Be incorporated on the Sn sublattice in SnS2 in I41/amd (1 out of 8) was studied in r2SCAN, where its ΔE_sub equals 1.81 eV. Experiment gives undoped LiO (P63/mmc) an optical gap of 3.0 eV (powder, 295 K, UV/Vis diffuse reflectance). Mg incorporated on the Li sublattice in LiO in P42/mnm (1 out of 16) was studied in PBEsol (remark: doubtful), where its calculated widest DOS gap near the Fermi level EF equals 2.326 eV. The (001) surface of TiPd2 in I4/mmm (17.2 Å film) was studied in r2SCAN+SOC, where its WF equals 4.60 eV. Within r2SCAN+D4, AgAuLiPO4 in I-4 is found to have a cell volume per atom of 12.1 Å³/atom.